According to HSE12, ZrHf$_{2}$Se (No. 63) has a density of states within about 0.4 eV of the Fermi level of 0.385 states/eV per atom.

According to r2SCAN, the (010) surface plane of Ba$_{2}$RuO$_{2}$Se$_{2}$ (No. 12) (4.0 Å thick film) has a magnetic moment of 0.3 μB per atom.

At the r²SCAN+D3(BJ) level, the point defect P$_\text{Te}$ (site 8 of 8) in TiHf$_{2}$NbTe$_{8}$ (No. 1) (substitution level 1/16) shows a lattice constant a of 3.822 Å, a lattice constant b of 6.653 Å, a lattice constant c of 13.86 Å, a mean distance from the doped site to its 3 nearest neighbours of 2.494 Å and a change in volume per atom of -1.410 %.

According to PBEsol, the (110) surface plane of Ba$_{5}$AuAg$_{4}$ (No. 123) (8.5 Å thick film) has a surface energy of 0.5 J/m².

In the lab, K2Hg2SO3Cl4 (P21/m) shows a = 9.532, b = 5.959, c = 10.176 Å (on the paper's own axes). At the r2SCAN level, K2Hg2SO3Cl4 (P21/m) shows a lattice constant a of 9.613 Å, a lattice constant b of 5.998 Å, a lattice constant c of 10.25 Å and a β of the conventional cell of 110.6 °.

According to BEEF-vdW, the (010) surface plane of Cs$_{4}$RuO$_{4}$ (No. 12) (13.2 Å thick film) has a largest spin moment on one atom of 1.274 μB.

According to PET-OMat-S (machine-learned potential), the point defect Sn$_\text{Sb}$ (site 1 of 3) in Al$_{6}$P$_{2}$AsSb$_{3}$ (No. 156) (substitution level 1/12) has a substitution energy of 1.0 eV.

According to HSE06, the (110) surface plane of Pd$_{8}$AuIn$_{2}$ (No. 12) (7.7 Å thick film) (remark: doubtful: it includes the strain energy of another functional's geometry) has a surface energy of 1.4 J/m².

At the MACE-MPA-0+D3(BJ) (machine-learned potential) level, Ga$_{2}$Al$_{5}$N$_{7}$ (No. 160) shows a bulk modulus of 196 GPa.

According to HISS+SOC, a free-standing 2D crystal of Nb$_{2}$WS$_{4}$Se$_{2}$ (No. 8) (1 ML) (remark: doubtful) has a work function of 6.3 eV.

According to r²SCAN+rVV10, the neutral point defect Ga$_\text{In}$ (site 2 of 3) in In$_{3}$Ga$_{2}$N$_{5}$ (No. 160) (supercell of 30 atoms) has a calculated widest gap near the Fermi level of 0.307 eV and a calculated gap between filled and empty levels of 0.307 eV.

According to WC, the point defect Mn$_\text{Zn}$ in Ba$_{2}$ZnO$_{3}$ (No. 15) (substitution level 1/4) (remark: doubtful: differences from other cells or methods may come from unequal k-meshes, smearings or other settings) has a largest spin moment on one atom of 4.291 μB.

According to r²SCAN+D3(BJ)-ATM+SOC, La$_{3}$AuGa$_{3}$Ge$_{2}$ (No. 189) has a density of states within about 0.2 eV of the Fermi level of 0.481 states/eV per atom.

At the PBEsol level, the (11$\bar{2}$0) surface plane of ZnInAsTe (No. 160) (6.4 Å thick film) shows an electron affinity of 4.4 eV.

At the HSE06 level, the (100) surface plane of NiAgCu$_{2}$ (No. 139) (5.6 Å thick film) (remark: doubtful: the k-mesh, or the interpolation on it, may be too coarse) shows a work function of 4.3 eV.

According to HSE06, WMo$_{3}$S$_{6}$Te$_{2}$ (No. 187) has a calculated gap between filled and empty levels of 0.056 eV.